Computed values

Ru4Nb4CN3 (#107) by DFT-PBEsol -> calculated energy band gap 0.00 eV
Sc4Te4Se (C2/m), I substituting for Te (5-fold site), 1 in 12 by MACE-MPA-0 (machine-learned potential) -> substitution energy 0.61 eV
zinc cyanamide (ZnCN2) (#5), substitutional Zr on the Zn site, on 1 of 8 sublattice sites by hybrid DFT (HSE06) -> calculated widest gap in the density of states around EF 2.370 eV, calculated energy gap between occupied and unoccupied states 2.370 eV; vs expt.: undoped ZnCN2 (I-42d): band gap = 4.32 eV (indirect gap)
iron dititanate (FeTi2O5) (#63), substitutional F on the O site (next to 1 Fe and 3 Ti), on 1 of 30 sublattice sites by DFT (r2SCAN) -> a 3.769 Å, lattice constant b 9.722 Å, unit-cell parameter c 10.08 Å, ⟨dNN⟩ (dopant site, 4-fold coordination) 2.241 Å, relative change in volume per atom 0.657 %
CsC (#62), (010)-oriented surface, t_film = 9.8 Å by DFT-PBEsol (remark: doubtful: the cells may differ in a second way, such as a distortion that only some of them made, so their differences needn't come from the stated change) -> electron affinity χ 0.60 eV
Sr2Ca2Au (C2/m), K substituting for Sr, 1 in 12 by PET-MAD-S 1.6 (machine-learned potential) (remark: doubtful: the cells may differ in a second way, such as a distortion that only some of them made, so their differences needn't come from the stated change) -> substitution energy 0.52 eV
TaTlCsCl6 (#156) by DFT (r2SCAN) -> electronic DOS in a window of about ±0.4 eV centered on the Fermi energy 0.782 states/eV per atom, G_Hill 7.06 GPa, Young's modulus (Voigt–Reuss–Hill average) 17.91 GPa, Poisson's ratio νH in the Hill approximation 0.268, polycrystalline longitudinal sound velocity 2.195 km s⁻¹, polycrystalline transverse sound velocity 1.236 km s⁻¹
calcium hafnate (CaHfO3) (#148), (0001)-oriented surface, t_film = 10.1 Å by hybrid DFT (HSE06) -> E_vac − E_VBM 5.05 eV
RuTi2 (#139), (100)-oriented surface, t_film = 6.1 Å by hybrid DFT (HSE06) -> electronic DOS in a window of about ±0.2 eV centered on the Fermi energy 0.737 states/eV per atom
AlGaZnO4 (#74) by r2SCAN+rVV10 -> calculated energy band gap 3.82 eV
thallium cobalt trichloride (TlCoCl3) (#194) by PBEsol+DMFT -> calculated energy band gap 3.71 eV
In5S7 (#12), (110)-oriented surface, t_film = 10.8 Å by r2SCAN+SOC -> electron work function 5.49 eV
L12 Ni3Ge, (311)-oriented surface, t_film = 5.3 Å by WC -> electron work function 4.37 eV
Al2C (#164), substitutional Cd on the Al site, on 1 of 18 sublattice sites by PET-OMat-S (machine-learned potential) -> substitution energy 2.42 eV
AlInSb2 (#115), (100)-oriented surface, t_film = 11.2 Å by DFT-PBEsol -> E_surf 0.53 J m⁻²
SnGeSeTe (#160), (11-20)-oriented surface, t_film = 8.4 Å by DFT-PBEsol -> E_vac − E_VBM 4.68 eV
AlIn4AsSb4 (#44) by SevenNet-0+D3(BJ) (machine-learned potential) (remark: without LO-TO splitting) -> highest-frequency Γ mode without LO–TO splitting 295 cm^-1
Sc4YN5 (#87) by PET-MAD-S 1.6+D3(BJ) (machine-learned potential) -> c44 156.3 GPa, Poisson's ratio νH in the Hill approximation 0.170, polycrystalline longitudinal sound velocity 9.125 km s⁻¹, polycrystalline transverse sound velocity 5.755 km s⁻¹, Debye temperature (elastic) 827.4 K
tetragonal OsCoSr2O6, (100)-oriented surface, t_film = 11.0 Å by DFT (r2SCAN) (remark: doubtful) -> E_surf 1.08 J m⁻²
AuBa3 (#166), (11-20)-oriented surface, t_film = 13.8 Å by r2SCAN+D4+SOC -> calculated energy band gap 0.00 eV
PdNi2Se2 (C2/m), Pt substituting for Ni, 1 in 16 by hybrid DFT (HSE06) (remark: doubtful: it includes the strain energy of another functional's geometry) -> substitution energy 0.30 eV
SnPd8Pt2 (#12), (001)-oriented surface, t_film = 5.9 Å by r2SCAN+rVV10 -> electron work function 5.03 eV
HfZr3TiN5 (I4mm), O substituting for N (next to 1 Hf, 1 Ti and 4 Zr), 10% O by DFT (r2SCAN) -> electronic DOS in a window of about ±0.4 eV centered on the Fermi energy 0.366 states/eV per atom
Al3MoTi4 (#123), neutral Al antisite on the Mo site, 32 atoms/cell by DFT-PBEsol -> electronic DOS in a window of about ±0.4 eV centered on the Fermi energy 0.821 states/eV per atom